Computed values

compound & space group & system & experimental value & method & remark & result \\
\hline
anatase titanium dioxide & I4$_{1}$/amd & - & a = 3.78, c = 9.51 Å (anatase, single crystal), density = 3.9 g/cm³ (anatase, theoretical density) & PBE & - & lattice constant a 3.797 Å; lattice constant c 9.698 Å; density 3.794 g/cm³; mean distance to the nearest neighbour 1.945 Å \\
MnB$_{2}$ (manganese diboride) & P6/mmm & at 10 GPa & MnB2 (P6/mmm) at ambient pressure: density = 5.3 g/cm³; MnB2 (hexagonal, P6/mmm) at ambient pressure: a = 3.009, c = 3.037 Å & PBEsol & - & lattice constant a 2.961 Å; lattice constant c 2.826 Å; density 5.924 g/cm³; mean distance to the nearest neighbour 1.879 Å; shortest distance from B to its first shell of neighbours 1.710 Å; longest distance from B to its first shell of neighbours 1.710 Å \\
indium aluminum oxide InAlO$_{3}$ & R3c & on the lattice of BiAlO3 & - & PBEsol & doubtful & hole mass (harmonic mean over directions) 1.894 m_e \\
intermetallic CoPd & R$\bar{3}$m & -0.5% uniaxial strain along [0001] & unstrained CoPd (alloy, Fm-3m): saturation moment per atom = 1.165 μB (magnetic induction) & PBEsol & - & net magnetic moment 1.1 μB/atom \\
N$_{2}$OTi$_{2}$ & Cmc2$_{1}$ & - & - & PBEsol & - & density 2.853 g/cm³; mean distance to the nearest neighbour 1.843 Å; lattice constant a 10.02 Å; lattice constant b 5.981 Å; lattice constant c 5.427 Å; mean distance from the Ti site to its 4 nearest neighbours 1.879 Å \\
pyrochlore bismuth ruthenate & - & -1% biaxial strain in the (110) plane & - & MACE-MPA-0+D3(BJ) (machine-learned potential) & - & energy relative to the unstrained cell 2.055 meV/atom; mean in-plane stress, positive in tension -2.615 GPa \\
HfTeSe2 & - & sheet & - & LDA & - & formation energy -0.9 eV/atom \\
barium aluminum titanium oxide BaAl$_{2}$TiO$_{6}$ & P4/mmm & - & - & PBE & - & volume 11 Å³/atom \\
SbScSeTe$_{2}$ & - & two-dimensional crystal, on the lattice of AsSbSeTe2 & - & LDA & - & electron affinity 4.5 eV \\
LiI & P63mc & -2.25% biaxial strain in the (0001) plane, other dimensions held & LiI (Fm-3m): highest zone-centre phonon = 144 cm⁻¹ (film, far-infrared transmission) & PBEsol & without LO-TO splitting & highest zone-center phonon frequency 332 cm-1 \\
intermetallic NiCu$_{3}$ & R$\bar{3}$m & +1% biaxial strain in the (0001) plane & - & PBEsol & - & lattice constant a 2.520 Å; lattice constant c 24.40 Å; density 9.255 g/cm³; mean distance to the nearest neighbour 2.489 Å; shortest distance from Ni to its first shell of neighbours 2.478 Å; longest distance from Ni to its first shell of neighbours 2.520 Å \\
Ge$_{2}$Si$_{2}$Ti$_{3}$W & Pm & -2.4% biaxial strain in the (001) plane & - & r2SCAN & - & longest distance from Ti to its first shell of neighbours 2.982 Å; strain normal to the (001) plane 1.802 % \\
ordered In$_{0.5}$Ga$_{0.5}$Se & R3m & - & - & LDA & doubtful: the gap is so narrow that the bands may be crossed or inverted & theoretical smallest direct gap 0.128 eV \\
ordered Mg$_{0.5}$Zn$_{0.5}$Te & R3m & - & - & PBE0 & - & theoretical band gap 3.1 eV \\
WMoS3Te & P3m1 & +0.8% biaxial strain in the (0001) plane & - & r2SCAN & - & theoretical band gap 0.2 eV \\
C$_{2}$SiZr & R3m & - & - & PBEsol & - & lowest optical phonon at the zone centre (negative if imaginary) 128.6 cm⁻¹ \\